First-principles data

argutite (GeO2), (001) surface, 4.3 Å film; revTPSS; calculated bandgap: 0.79 eV; vs observed: bulk GeO2 (rutile, P42/mnm): band gap 4.68 eV (10 K, optical absorption)